DFT results

We ran r2SCAN meta-GGA on HfZr2TiSi4 [Pmm2, #25] (pressure: 9 GPa) (remark: doubtful: the cell's symmetry or starting geometry may have kept it from a lower structure) and found that its longest distance from Hf to its first shell of neighbours is 2.931 Å and its change in volume is -7.864 %. We ran rev-vdW-DF2 on SnS [F-43m] and found that its formation energy is -0.24 eV per atom. Measurements on SnS (Pnma) find a formation enthalpy of -105 kJ/mol. When LiPd4PBi2 [P4/mmm, #123] (lattice parameters set to LiCo4PBi2 values) is calculated with DFT (PBEsol), the mean distance to the nearest neighbour is 2.335 Å and the mean distance from the Pd site to its 2 nearest neighbours is 2.314 Å. When a sheet of PdTaNbS6 (+6% uniaxial strain along a shortest lattice vector, other dimensions held) is calculated with DFT (PBE), the work function is 5.81 eV. When trigonal Mg3Sb2 (biaxially strained by -2.25% in the (0001) plane, cell otherwise fixed) is calculated with GW (G0W0@PBEsol), the calculated band gap is 0.63 eV. In the lab, unstrained Mg3Sb2 (α, P-3m1) shows a band gap of 0.82 eV (298 K). We ran r2SCAN meta-GGA on In6AlGaS8 [Amm2] (-1.2% biaxial strain in the (010) plane) and found that its volume is 25.6 Å³ per atom. When ordered Cd0.2Hg0.8Te [I-4m2, #119] is calculated with SevenNet-0+D3(BJ) (machine-learned potential) (remark: without LO-TO splitting), the highest zone-center phonon is 144 cm⁻¹. As measured, Cd0.2Hg0.8Te (alloy, F-43m) has a highest zone-centre phonon of 152 cm⁻¹ (film, 300 K, far-infrared reflectivity). When Mn3NiN [Pm-3m, #221] is calculated with DFT-LDA, the magnetic moment is 0.00 μB per atom. When ordered Si0.5Sn0.25Ge0.25 [P-4m2, #115] is calculated with DFT-LDA, the bulk modulus is 71 GPa. When Sn3S2Se [P-3m1] is calculated with DFT (PBEsol), the calculated band gap is 0.00 eV. We ran HSE06@PBE on TlCl [Cmcm, #63] and found that its calculated band gap is 2.90 eV. When TlCl (cubic, Pm-3m) is measured, the band gap is 3.2 eV. We ran DFT (PBEsol) on InCuGa2O4 [P-6m2, #187] ((10-10) plane strained biaxially by -0.8%) and found that its lattice constant c is 12.15 Å, its density is 6.777 g/cm³, its mean distance to the nearest neighbour is 1.961 Å, its shortest distance from O to its first shell of neighbours is 1.832 Å, its longest distance from O to its first shell of neighbours is 2.234 Å and its strain normal to the (10-10) plane is 0.541 %.